With MACE-MPA-0 (machine-learned potential), we obtain for Hg2Zn5S6Se (R3m) (-2.25% equibiaxial strain in (0001), other strain components zero) a strain energy of 9.932 meV/atom and an average in-plane normal stress (+ tensile, − compressive) of -3.337 GPa. With GGA-PBEsol, we obtain for Ge3Si3N8 (P-6) (+1.6% equibiaxial strain in (0001), other strain components zero) a strain energy of 8.859 meV/atom and an average in-plane normal stress (+ tensile, − compressive) of 7.798 GPa. Calculations on chalcopyrite CuAlS2 (I-42d) with GGA-PBE (remark: without LO-TO splitting) yield a highest optical phonon frequency at Γ of 422 cm⁻¹. In the lab, it shows a highest zone-centre phonon of 446 cm⁻¹ (single crystal, 300 K, Raman scattering). With MACE-MPA-0 (machine-learned potential), we obtain for HgBi3 intermetallic (Pm-3m) a volume of 30 A^3/atom. Calculations on Ti3CoPd2Ge3 (Amm2) with MACE-MPA-0 (machine-learned potential) yield a compression modulus of 152 GPa. Calculations on ZnPb4SSe4 (I4mm) with rev-vdW-DF2 yield a volume of 27 A^3/atom. Calculations on α-GaPO4 (P3121) (at 8 GPa) with GGA-PBE yield a volume of 12 A^3/atom. Measurements on GaPO4 (P3121) at ambient pressure find a volume of 12.74 Å³/atom (293 K, diffraction). Calculations on Ge2Bi2STe4 (R3m) with vdW-DF-C09 yield a hole effective mass (harmonic mean over directions) of 0.731 m0. Calculations on ZrTiSe4 (I-4m2) with r2SCAN meta-GGA yield a DOS within ~0.2 eV of E_F of 0.144 states/eV per atom. With GGA-PBEsol, we obtain for the hafnium zirconium oxide HfZrO4 (P21/m) (under biaxial strain of +2% in the (001) plane) a CBM effective mass of 0.87 m0. Calculations on the rhenium molybdenum oxide ReMoO6 (P4/mmm) with GGA-PBEsol (remark: doubtful: it includes the strain energy of another functional's geometry) yield a formation enthalpy of -1.8 eV per atom. With r²SCAN+D3(BJ), we obtain for AlB2P3 (P-6m2) a DOS within ~0.4 eV of E_F of 0.227 states/eV per atom.